Computed values

| Formula | Symmetry | experiment | Theory | V/N [A^3/atom] |
|---|---|---|---|---|
| Sn3SbSe6 | No. 11 | - | r²SCAN+rVV10 | 27.3 |
| CrFe2B4 | Immm | - | r2SCAN meta-GGA | 7.9 |
| Y16Si31P | No. 42 | - | r2SCAN meta-GGA | 19.3 |
| YbNi4P2 | P42/mnm | volume = 12.75 Å³/atom (diffraction) | r2SCAN meta-GGA | 12.5 |
| chalcopyrite CdGeP2 | I-42d | volume = 22.15 Å³/atom (diffraction) | r²SCAN+rVV10 | 22.2 |
| Ni2ZnGa | Fm-3m | - | r2SCAN meta-GGA | 11.7 |
| Zn3Te2Se | Cc | - | r2SCAN meta-GGA | 26.5 |
| Mo16Ni31Ir | No. 42 | - | r2SCAN meta-GGA | 12.1 |
| LiHf4Se8 | No. 166 | - | r²SCAN+rVV10 | 23.9 |
| Pd5SnSe2 | I4/mmm | - | r2SCAN meta-GGA | 18.7 |
| ZrNbP | No. 62 | volume = 17.08 Å³/atom (diffraction) | r2SCAN meta-GGA | 17.1 |
| Th2Mn12P7 | P-6 | - | r2SCAN meta-GGA | 14.6 |
| SrW2O6 | Pnma | - | HSE06 hybrid DFT | 13.2 |
| Ca3C3Cl2 | No. 63 | - | r²SCAN+rVV10 | 18.2 |
| ScNbNi6 | Pmm2 | - | MS2 | 12.2 |
| Mg3ZnTe4 | No. 215 | - | r²SCAN+rVV10 | 32.1 |
| Cs2Pd2Sb | No. 166 | - | r²SCAN+rVV10 | 41.5 |
| Eu5Pt2 | No. 15 | - | r2SCAN meta-GGA | 30.9 |
| YIn17Al6O36 | No. 1 | - | r2SCAN meta-GGA | 11.9 |
| HfPdCu2 | Pmmn | - | r2SCAN meta-GGA | 14.6 |
| ZnMn3O7 | No. 148 | - | r2SCAN meta-GGA | 10.6 |
| K8Ag8Bi7RhCl40 | P-1 | - | HSEsol | 29.6 |
| BaSrZrSnO6 | No. 216 | - | r2SCAN meta-GGA | 14.1 |
| SrAlSiN3 | No. 9 | - | r2SCAN meta-GGA | 12.2 |